compound & space group & case & theory & cell volume per atom [Å^3/atom] & experiment \\
\hline
rhombohedral AlVC$_2$ & R-3m & - & PET-OMat-S (machine-learned potential) & 9.3 & - \\
hcp lutetium & - & - & PET-MAD-S 1.6 (machine-learned potential) & 28.1 & volume 29.69 Å³/atom (diffraction) \\
antifluorite potassium telluride & - & -1% axial strain in the [001] direction & PET-OMat-S+D3(BJ) (machine-learned potential) & 43.8 & unstrained K2Te (Fm-3m): volume 45.15 Å³/atom (diffraction) \\
AgTaO3 & R-3c & - & PBE & 12.5 & AgTaO3 (R3c): volume 12.10 Å³/atom (diffraction) \\
hexagonal Zr$_2$RuSi & P6$_3$/mmc & - & PET-MAD-S 1.6 (machine-learned potential) & 19.1 & - \\
rock-salt zirconium nitride & - & - & rev-vdW-DF2 & 12.0 & volume 11.99 Å³/atom (diffraction) \\
tetragonal HfZrCN & P4/mmm & - & PBE & 12.3 & - \\
LaSF & P4/nmm & -1.5% biaxial strain in the (001) plane & PET-MAD-S 1.6 (machine-learned potential) & 18.8 & unstrained LaSF (P4/nmm): volume 18.96 Å³/atom (diffraction) \\